## Ti2Nb2VN5 [I4mm], -1% biaxial strain in the (100) plane
BLYP results
volume per atom: 10.3 Å³/atom

## Cd$_2$AsCl [R3m, no. 160], under 2 GPa pressure
PBE results
volume per atom: 28.8 Å³/atom

## Mn2NiCuSb2 [R3m], +0.8% uniaxial strain along [0001]
PBEsol results
volume per atom: 17.3 Å³/atom

## PbSrTi2O6 [P4mm], -3% uniaxial strain along [110]
PBEsol results
volume per atom: 11.9 Å³/atom

## NiCuAl$_2$ [P4/mmm, no. 123], -1% (100) biaxial strain
PBEsol results
volume per atom: 12.2 Å³/atom

## Sc2InN3 [Immm]
PBE results
volume per atom: 12.0 Å³/atom

## Na4SeSO8 [F222], -1.2% uniaxial strain along [100]
PET-OMat-S (machine-learned potential) results
volume per atom: 13.8 Å³/atom

## Ru3Cu [Pmm2]
r2SCAN results
volume per atom: 13.2 Å³/atom

## Fe$_3$Pt$_4$Ni$_5$ [Amm2, no. 38], +1.5% (010) biaxial strain
PBEsol results
volume per atom: 12.6 Å³/atom

## Pb$_6$O [P-31c, no. 163], -3% (0001) biaxial strain
PBEsol results
volume per atom: 25.9 Å³/atom

## PtPd$_3$Si$_4$ [R3, no. 146]
PBEsol results
volume per atom: 14.2 Å³/atom

## HfO2 [P42/nmc]
CHGNet 0.3.0+D3(BJ) (machine-learned potential) results
volume per atom: 11.1 Å³/atom
measured: HfO2 (P21/c): volume = 11.53 Å³/atom (diffraction)

## LaMoP$_3$ [Ama2, no. 40]
SevenNet-0 (machine-learned potential) results
remark: doubtful: it relaxed to a cell whose proportions differ from the given one's by over 8%
volume per atom: 23.5 Å³/atom

## Hg4SeTe3 [P3m1]
Stillinger-Weber (force field) results
volume per atom: 32.2 Å³/atom

## B-V$_2$O$_5$ [C2/c, no. 15]
LDA results
volume per atom: 9.8 Å³/atom
measured: V2O5 (Pmmn): volume = 12.65 Å³/atom (diffraction)

## IrNi$_3$Si$_8$ [R-3m, no. 166], +2.4% (0001) biaxial strain
r2SCAN results
volume per atom: 14.1 Å³/atom